With HLE17, we obtain for 1T-zirconium(IV) sulfide (after r2SCAN+rVV10 structural relaxation) a calculated direct band gap of 1.66 eV. Calculations on α-dibismuth trimolybdenum dodecaoxide with vdW-DF-cx yield a volume per atom of 14 Å3/atom. When Bi2Mo3O12 (P21/c) is measured, the volume is 14.13 Å³/atom (296 K, diffraction).